First-principles data

rVV10 gives CdGe2I6 [#164] a lattice constant a of 4.295 Å, a lattice constant c of 20.63 Å, a calculated density of 5.135 g cm⁻³ and a mean nearest-neighbour distance of 3.051 Å.

PET-OMAD-S (machine-learned potential) predicts that KSr2AsI2 [P-6m2] (remark: without LO-TO splitting) has a highest Γ-point phonon frequency of 191 cm-1.

DFT (PBE) predicts that manganese diboride [#191] (ε_biax = -1.2% in the (11-20) plane) (remark: not the ground state) has a lowest ω_opt(Γ) (< 0 if imaginary) of 379.1 cm-1.

DFT (LDA) predicts that SnGeS2Se2 [#6] (uniaxial strain ε = +0.8% along [001]) has an E_strained − E_unstrained of 0.509 meV atom⁻¹ and a stress along the uniaxial loading direction (positive for tension) of 0.941 GPa.

hybrid DFT (HSE06) predicts that Zn3GeO4 [R3m] has a computed min. direct gap of 2.067 eV.

MACE-MPA-0+D3(BJ) (machine-learned potential) gives zirconium titanate [#119] (remark: without LO-TO splitting) a highest Γ-point phonon frequency of 615 cm-1. Experimentally, ZrTiO4 (alloy, Pbcn) has a highest zone-centre phonon of 799 cm⁻¹ (Raman spectroscopy).

r²SCAN+rVV10 predicts that AlBSb2 [#12] has a DOS near EF (about ±0.2 eV) of 0.253 states/eV per atom.

DFT (LDA) predicts that AlInO3 [#160] (uniaxial strain ε = +1.6% along [0001]) has a computed E_gap of 1.91 eV.

DFT (PBE) gives MgCr2O4 [Fd-3m] (remark: not the ground state) a maximum local spin moment of 2.453 μ_B. As measured, it has an ordered moment of 2.2 μB (spinel, for Cr).

MEAM (force field) predicts that CoMn [R-3m] (+3.6% shear strain between [11-20] and [0001]) has an E_strained − E_unstrained of 2.454 meV atom⁻¹ and a σ_shear of 1.893 GPa.

DFT (PBE) predicts that MoW3 [#10] (ε_biax = -1.6% in the (100) plane) has a maximum first-shell W–neighbour separation r_max of 2.797 Å and a strain along the (100) plane normal of 1.420 %.

MS2 predicts that silicon has a volume per atom of 20.1 Å^3/atom. Experimentally, it has a volume of 20.02 Å³/atom (300 K, diffraction).